DFT results

crystal  space group  system  theory  result  measured
AlB2-type holmium diboride  -  -  PBE0  cell length a 3.274 Å; cell length c 3.814 Å  a = 3.281, c = 3.811 Å (hexagonal)
rock-salt strontium monosulfide  -  -  DFT-PBE  static relative permittivity 12  static permittivity 9.4
LaNi12B6  Cmc2_1  -  PBE0  mean atomic volume 10 Å3/atom  volume 10.37 Å³/atom (diffraction)
BaMn2As2 (barium manganese arsenide)  I4/mmm  structure relaxed at the r²SCAN level  r2SCAN0  calculated VBM–CBM gap 1.9 eV  band gap 0.86 eV (single crystal, infrared transmission)
orthorhombic YFO  -  -  DFT-r2SCAN  local spin moment on Fe 3.81 μ_B  -
fcc Ca  Fm-3m  -  vdW-DF2  longitudinal sound speed cl 3.99 km s⁻¹; transverse speed of sound 1.96 km s⁻¹; Debye temperature 187 K  longitudinal speed of sound 4180 m/s, or 4.18 km/s (α (Cu type, fcc)), transverse speed of sound 2210 m/s (α (Cu type, fcc)), Debye temperature 230 K (compiled low-temperature limit)
rock-salt lead monotelluride  -  -  PBE+D3  highest zone-centre mode frequency (LO/TO splitting included) 115 cm^-1; LO phonon frequency at Γ 115 cm^-1  zone-centre LO phonon 114 cm⁻¹ (unscreened LO frequency)
LiGdF4 (lithium gadolinium tetrafluoride)  I4_1/a  -  HSE06+D3  elastic constant C33 164 GPa; elastic constant C44 39.4 GPa; elastic constant C66 26.6 GPa  -